Simulation summary

At the DFT-HSE06 level, Cd5ZnSeS3Te2 (Cm, monoclinic) shows a volume of 28.1 Å3/atom. At the TM level, ZrIrCu (Cmcm, orthorhombic) shows a theoretical energy gap of 0.00 eV. At the DFT-HSE06 level, Ba2Ag2SeTeF2 (P4mm) (+1.5% biaxial strain in the (100) plane) (remark: without LO-TO splitting) shows a highest-frequency Γ mode without LO–TO splitting of 246 cm-1. At the DFT-PBEsol level, Lu2NS (R3m, rhombohedral) shows an incompressibility of 137 GPa. According to HSE12s, BaCaSe6 (Amm2) has a conduction-band effective mass of 0.30 m₀. At the DFT-HSE06 level, δ′-Ti2N (I41/amd, tetragonal) shows a lowest zone-centre optic mode frequency (negative when imaginary) of 226.6 cm-1. According to DFT-PBEsol, Ba4PoTe3 (Pm-3m, cubic) (+2.4% biaxial strain parallel to (001)) has a volume of 44.3 Å3/atom. At the optB88-vdW level, LaCoAl5 (P4/mmm) (at 6 GPa) shows a volume of 17.7 Å3/atom. At the DFT-r2SCAN level, Ba2Cu2HfSe4S (Cm, monoclinic) shows a direction-averaged hole mass m_h (harmonic mean) of 0.497 m₀, an ω_max(Γ) of the simulation cell of 290.4 cm-1 and a ΔH_mix relative to Ba2Cu2HfS5 (C2/m) and Ba2Cu2HfSe5 (C2/m) of 7.567 meV/atom. When Ga2O3 (R-3c) is measured, the refractive index is 2.01 (film, 269 nm, at 633 nm, spectroscopic ellipsometry). When unstrained Ga2O3 (α, corundum, R-3c) is measured, the electronic permittivity is 3.69. According to DFT-r2SCAN, α-Ga2O3 (uniaxial strain ∥ [1-100]: +3%) has a lowest zone-centre optic mode frequency (negative when imaginary) of 150.3 cm-1, an average electronic part of the relative permittivity of 4.054 and a directionally averaged long-wavelength refractive index of 2.013. At the DFT-r2SCAN level, Fe3PtB2 (Fmm2, orthorhombic) shows a D(E) averaged from about 0.2 eV below to about 0.2 eV above E_F of 0.398 states/eV per atom, a spin polarization near the Fermi level of -48.73 % and a maximum local spin moment of 2.705 μB. At the DFT-PBEsol level, KGaGeBrCl5 (P1, triclinic) shows a conduction-band effective mass of 0.92 m₀.